Simulation summary

With r2SCAN+rVV10, we obtain for the (0001) surface of BiAlTe2 [P-3m1] an E_vac − EF of 4.48 eV.

With r2SCAN+rVV10, we obtain for the (01-11) surface of BaMg2N2 [P-3m1] an IP of 2.62 eV.

With DFT (r2SCAN), we obtain for the (20-1) face of Ge3Se4 [No. 12] a surface energy per unit area of 0.12 J/m^2.

With DFT (r2SCAN), we obtain for CuLa3O2S3 [No. 62] a volume per atom of 19.3 Å3/atom. Experiment gives it a volume of 19.20 Å³/atom (diffraction).

Calculations on CuNiO2 [R-3m] with DFT (r2SCAN) yield an elastic shear modulus of 44 GPa and a Young's modulus E of 121 GPa.

Calculations on TiRuO3 [R-3] with DFT (PBEsol) yield a crystallographic density Dx of 6.42 g/cm3 and an energy above the convex hull of competing phases of 276 meV atom⁻¹.

Calculations on the (100) surface of Cu3Mg5CoO9 [P-1] with DFT (r2SCAN) (remark: may be polar) yield a surface energy per unit area of 1.39 J/m^2.

With r2SCAN+rVV10, we obtain for VBO4 [No. 62] a crystallographic density Dx of 2.87 g/cm3, an energy above the convex hull of competing phases of 47 meV atom⁻¹ and an E_coh per atom of 6.26 eV per atom.

Calculations on WNi6O9 [No. 148] with r2SCAN+U yield a net spin moment of 0.00 μB per atom.

Calculations on TaMn2Cu3O6 [No. 12] with r2SCAN+U+rVV10 yield a maximum on-site magnetic moment of 4.24 Bohr magnetons, a magnetization of 0.00 T and an energetic preference for ferromagnetism over the lowest-lying alternative ordering of -13 meV per magnetic atom.

Calculations on Sr5MoO8 [Pnnm] with hybrid DFT (HSE06) yield a theoretical band gap of 2.91 eV.

With hybrid DFT (HSE06), we obtain for Bi2O2Te [No. 139] an enthalpy of formation of -0.82 eV per atom.

Calculations on a neutral Al vacancy in Al2SnTe [I-42d] (Al-rich) with r2SCAN+rVV10 yield a formation enthalpy of 1.36 eV.

With DFT (r2SCAN), we obtain for SnGa2Rh3 [No. 123] a crystallographic density Dx of 10.68 g/cm3, an E_coh per atom of 4.78 eV per atom and a density of states at the Fermi energy of 0.322 per eV per atom.

With DFT (r2SCAN), we obtain for SmCu2Si2 [I4/mmm] (remark: 4f moments left out) a net spin moment of 0.00 μB per atom.

With r2SCAN+U, we obtain for FeBaSi3O9 [No. 9] a theoretical band gap of 0.66 eV.